Computed values

compound	symmetry	system	method	remark	result	observed
(010) PrRhIn₂ surface	Cmcm, #63	-	r2SCAN	-	workfunction 3.15 eV	-
La₃Sn₄	Cmcm, #63	-	r2SCAN	-	net magnetization 0.00 μB/atom	-
Ti₄V₇MoO₂₈	P1, #1	-	HSEsol	-	volume 15.6 Å³ per atom	-
LaCuSb₂	P4/nmm, #129	-	r2SCAN	-	volume 25.1 Å³ per atom	-
Fe₆GaAl₅	Cmmm, #65	-	r2SCAN	-	density ρ 5.84 g/cc; energy relative to competing phases -4 meV per atom; cohesion energy 4.30 eV atom⁻¹; total DOS at the Fermi energy 0.22 per eV per atom	-
LaAgTiO₄	P4/nmm, #129	-	HSEsol	-	calculated min. direct gap 3.34 eV; density ρ 6.58 g/cc; energy relative to competing phases 85 meV per atom	-
Li₆ZnPb	R3̄m, #166	-	r2SCAN+rVV10	-	incompressibility 26 GPa	-
(010) Y₂Te₃ surface	Fddd, #70	-	r2SCAN	-	ionization potential (IP) 5.25 eV	-
BiNi₂Te₂	P6₃/mmc, #194	-	r2SCAN+rVV10	-	net magnetization 0.00 μB/atom	-
Ag₂GeSeS₂	Cmc2₁, #36	-	TASK	-	calculated TASK band gap indirectness (E_dir − E_g) 0.05 eV	-
Y₇Sc₂₄MoO₄₈	R3̄, #148	-	r2SCAN	the magnetic order is undecided	net magnetization 0.04 μB/atom	-
β-Mg₃As₂	-	-	HSE06	-	calculated min. direct gap 1.70 eV; bandgap calculated with spin–orbit coupling (SOC) 1.49 eV; density ρ 3.49 g/cc; energy relative to competing phases 24 meV per atom	Mg3As2 (cubic, Ia-3): band gap 2.6 eV; Mg3As2 (phase not stated): density 3.148 g/cm³ (298 K, cubic)
(010) La₂Rh₃Si₅ surface	Ibam, #72	slab: large	r2SCAN	-	ΔE_ads(CO) at the r²SCAN level -1.218 eV	-
Cs₂Sr₃Cl₈	C2/m, #12	-	r2SCAN, of the electrons alone, at long wavelengths	-	refractive index n 1.509; birefringence 0.018	-
Zr₂ZnAs	Amm2, #38	-	r2SCAN	-	formation energy -0.84 eV atom⁻¹	-
Ti₃TaIn₂	P4/mmm, #123	-	r2SCAN	-	formation energy -0.20 eV atom⁻¹	-
(110) UWC₂ surface	Pnma, #62	-	r2SCAN	-	γ_surf 2.45 J m⁻²	-
CsTeF5	Pnma	-	r2SCAN+rVV10	-	G 7 GPa; elastic modulus (E) 19 GPa	-
(100) Nb₆PdGa surface	Pm3̄, #200	-	r2SCAN	on the Nb side of (100), next to Ga and Nb	r2SCAN dissociative adsorption energy of N₂ (adjacent fragments) -3.44 eV	-
Sc₄GeS₃	I4/mmm, #139	-	r2SCAN+rVV10	-	incompressibility 100 GPa	-
NbMo₄	C2/m, #12	-	r2SCAN	-	net magnetization 0.00 μB/atom	-
SrLaMgTaO₆	Pc, #7	-	r2SCAN	-	volume 12.7 Å³ per atom	-
tetragonal BaTiO3	P4mm	-	r2SCAN	-	volume 13.0 Å³ per atom	volume 12.85 Å³/atom (diffraction)
α-BaCu₂Se₂	-	-	HSE06	-	calculated min. direct gap 1.73 eV	band gap 1.63 eV (diffuse reflectance)